Simulation summary

[PBE+U] BaErVO4 (P212121): lattice constant a = 6.387 Å, cell parameter along the b axis = 6.926 Å, unit-cell edge length c = 10.96 Å
[DFT-PBEsol] LiLaVAs2 (Pmmm), +3.6% biaxial strain in the (100) plane: lattice constant a = 3.953 Å, cell parameter along the b axis = 4.274 Å, unit-cell edge length c = 5.937 Å, density = 5.738 g cm⁻³, ⟨dNN⟩ = 2.691 Å, d_min(As–first shell) = 2.525 Å
[DFT-r2SCAN] monoclinic ordered Hf0.5Zr0.5O2 (Pc), -1.5% equibiaxial strain in (001): lattice constant a = 4.968 Å, cell parameter along the b axis = 5.174 Å, unit-cell edge length c = 5.118 Å, density = 8.425 g cm⁻³, ⟨dNN⟩ = 2.050 Å, d_min(O–first shell) = 2.011 Å
[PBE+U] hexagonal CoO9P3Rb (P-6c2): lattice constant a = 6.812 Å, unit-cell edge length c = 9.972 Å
[DFT-PBE] cubic ordered InAs0.75P0.25 (P-43m): lattice constant a = 6.118 Å, density = 5.186 g cm⁻³, ⟨dNN⟩ = 2.626 Å, d_min(In–first shell) = 2.603 Å, first-shell In bond distance (max.) = 2.665 Å
[PBE+D3(BJ)] trigonal Cu3OS5Zn3 (P3m1): lattice constant a = 3.718 Å, unit-cell edge length c = 17.45 Å, density = 4.473 g cm⁻³, ⟨dNN⟩ = 2.141 Å, d_min(S–first shell) = 1.655 Å, first-shell S bond distance (max.) = 2.365 Å
[DFT-PBEsol] hexagonal rhenium trioxide (P6322), +1.5% equibiaxial strain in (0001): lattice constant a = 4.920 Å, unit-cell edge length c = 4.398 Å, density = 8.436 g cm⁻³, ⟨dNN⟩ = 1.894 Å, d_min(Re–first shell) = 1.894 Å, first-shell Re bond distance (max.) = 1.894 Å [measured: unstrained ReO3 (D0_9, Pm-3m): density 7.38 g/cm³; unstrained ReO3 (P6322): a = 4.848, c = 4.48 Å]
[DFT-PBE] orthorhombic Cd6Co8FeNd3 (Cmmm): lattice constant a = 9.181 Å, cell parameter along the b axis = 15.86 Å, unit-cell edge length c = 4.423 Å
[DFT-PBEsol] cubic CFe3Ga (Pm-3m), ferromagnetic: lattice constant a = 3.719 Å, density = 8.046 g cm⁻³, ⟨dNN⟩ = 2.014 Å
[DFT-PBE] Sr2ZrRuO6 (C2/m), -0.8% uniaxial strain along [001]: lattice constant a = 9.883 Å, cell parameter along the b axis = 5.741 Å, unit-cell edge length c = 5.713 Å, density = 5.808 g cm⁻³, ⟨dNN⟩ = 2.120 Å, d_min(O–first shell) = 1.997 Å
[DFT-PBEsol] HfTi3O8 (Cm): lattice constant a = 12.49 Å, cell parameter along the b axis = 3.834 Å, unit-cell edge length c = 8.722 Å, density = 4.996 g cm⁻³, ⟨dNN⟩ = 1.855 Å, ∠(a, c) of the conventional cell = 134.3 degrees
[DFT-PBE] Hf4Co7Ge6 (Im-3m): lattice constant a = 7.838 Å, density = 10.78 g cm⁻³, ⟨dNN⟩ = 2.510 Å, d_min(Ge–first shell) = 2.425 Å, first-shell Ge bond distance (max.) = 2.491 Å